Simulation summary

## Ti2CoAuGe2 in Pmn21
MACE-MPA-0 (machine-learned potential) results
formation energy per atom: -0.47 eV per atom

## CoFeO4 in P2/m, monoclinic, atomically thin sheet, 1 ML
PBE+D3(BJ) results
formation energy per atom: -0.98 eV per atom

## Ni2B in I4/mcm, tetragonal
PET-OMat-S (machine-learned potential) results
formation energy per atom: -0.28 eV per atom
measured: formation enthalpy -63.8 kJ/mol (tetragonal, 298 K)

## ordered In0.5Al0.5As0.5Sb0.5 in R3m, rhombohedral
DFT-PBEsol results
formation energy per atom: -0.19 eV per atom

## In2TeS2 in Imm2
PET-OMAD-S (machine-learned potential) results
formation energy per atom: -0.43 eV per atom

## zinc-blende GaP in F-43m
DFT-r2SCAN results
remark: doubtful: it includes the strain energy of another functional's geometry
formation energy per atom: -0.51 eV per atom
measured: formation enthalpy -103.2 kJ/mol (298 K, tin solution calorimetry)

## Pt3Ge2 in Cmcm
RPBE results
remark: doubtful: it includes the strain energy of another functional's geometry
formation energy per atom: -0.41 eV per atom

## CsRb2Sn3Br9 in P-3m1
rSCAN results
remark: doubtful: it includes the strain energy of another functional's geometry
formation energy per atom: -1.41 eV per atom